We ran MACE-MPA-0 (machine-learned potential) on Ti2Pd2AlSb [I-42d] and found that its formation energy is -0.55 eV/atom.
We ran PET-MAD-S 1.6 (machine-learned potential) on PtPdTe2Se2 [P21/c] and found that its formation energy is -0.24 eV/atom.
When perovskite RbMnF3 [Pm-3m] is calculated with r2SCAN meta-GGA (remark: not the ground state; doubtful: it includes the strain energy of another functional's geometry), the formation energy is -3.03 eV/atom.
We ran r²SCAN+D3(BJ)-ATM on Sc4Ag2InAl [R-3m] (remark: doubtful: it includes the strain energy of another functional's geometry) and found that its formation energy is -0.42 eV/atom.
When CaAg2TeSe4 [Imma] is calculated with PET-OMAD-S (machine-learned potential), the formation energy is -0.48 eV/atom.
When PtIn5 [P2_1/m] is calculated with BEEF-vdW (remark: doubtful: it includes the strain energy of another functional's geometry), the formation energy is -0.13 eV/atom.
When Pd2In [Pnma] is calculated with DFT (PBEsol), the formation energy is -0.53 eV/atom. Measurements on Pd2In (Pnma) find a formation enthalpy of -181.2 kJ/mol, or -0.6261 eV/atom (powder, 320 K, liquid-tin solution calorimetry).
When C14N2H6SeS [P1] is calculated with r²SCAN+D3(BJ), the formation energy is 0.04 eV/atom.